Simulation summary

[DFT-PBEsol] Er3InN in Pm-3m: spin polarisation near the Fermi level = -92.63 %, largest spin moment on one atom = 2.557 μB
[HSE06+D3(BJ)] InS in R-3m, -1% biaxial strain in the (0001) plane: calculated smallest direct gap = 1.841 eV [measured: unstrained InS (orthorhombic, Pnnm): smallest direct gap = 2.58 eV (single crystal, 10 K, optical absorption)]
[DFT-r2SCAN] BaB2C2 in I4/mcm: density = 4.568 g/cm³, mean distance to the nearest neighbour = 1.850 Å, lattice constant a = 5.424 Å, lattice constant c = 9.042 Å, mean distance from the Ba site to its 16 nearest neighbours = 3.065 Å
[DFT-r2SCAN] C49 HfSi2 in Cmcm: lattice constant a = 3.656 Å, lattice constant b = 14.59 Å, lattice constant c = 3.642 Å, density = 8.024 g/cm³, mean distance to the nearest neighbour = 2.554 Å, shortest distance from Hf to its first shell of neighbours = 2.692 Å [measured: a = 3.677, b = 14.55, c = 3.649 Å (X-ray diffraction, on the paper's own axes), density = 8.03 g/cm³ (theoretical density)]
[DFT-HSE06] AgCu2W in P4/mmm: volume = 14.3 Å³ per atom
[PET-OMAD-S (machine-learned potential)] SnCdAg2SeS3 in Pm: transverse speed of sound in a polycrystal = 1.411 km/s, elastic Debye temperature = 163.3 K
[DFT-r2SCAN] aluminium vanadate (AlVO4) in F-43m, +2% biaxial strain in the (001) plane, other dimensions held: lowest optical phonon at the zone centre (negative if imaginary) = 105.5 cm⁻¹
[DFT-PBEsol] Sc2InGa2N5 in I4mm: energy of formation = -0.77 eV per atom
[DFT-r2SCAN] Cu3Te2 in P4mm: resistivity from phonons at 300 K (in the basal plane) = 27.32 μΩ cm, resistivity from phonons at 300 K (along c) = 44.52 μΩ cm, electron-phonon coupling constant λ = 0.317, electrons' mean free path at 300 K = 6.862 nm
[DFT-r2SCAN] NbCoNiAl in F-43m, at 1.5 GPa: volume = 13.1 Å³ per atom
[HSEsol] ZnPt2Rh in C2/m: density of states within about 0.4 eV of the Fermi level = 0.506 states/eV per atom
[DFT-PBEsol] lanthanum sesquiselenide (La2Se3) in R-3c: lowest optical phonon at the zone centre (negative if imaginary) = 44.05 cm⁻¹
[PET-OMat-S (machine-learned potential)] In2NiZr3 in P-3m1: energy of formation = -0.16 eV per atom
[r2SCAN-L] Li2CsTeCl in I4mm: mean electron mass = 0.46 electron masses
[r2SCAN+SOC] YKFr2Cl6 in Fm-3m: calculated band gap = 5.70 eV
[rVV10] hydrogen bromide phase III, at 1 GPa (remark: without LO-TO splitting): top optical phonon = 2148 cm⁻¹